Ag7PbP3S12 (P2_1/c), at the r2SCAN geometry / r2SCAN0 (remark: it relaxed far from the starting structure) / calculated minimum direct band gap: 3.57 eV
VMoO5 (P4/n), structure optimized with r2SCAN+rVV10+U / G0W0@HSE06 / calculated minimum direct band gap: 3.63 eV; vs lab value: band gap 1.6 eV (photoacoustic spectroscopy)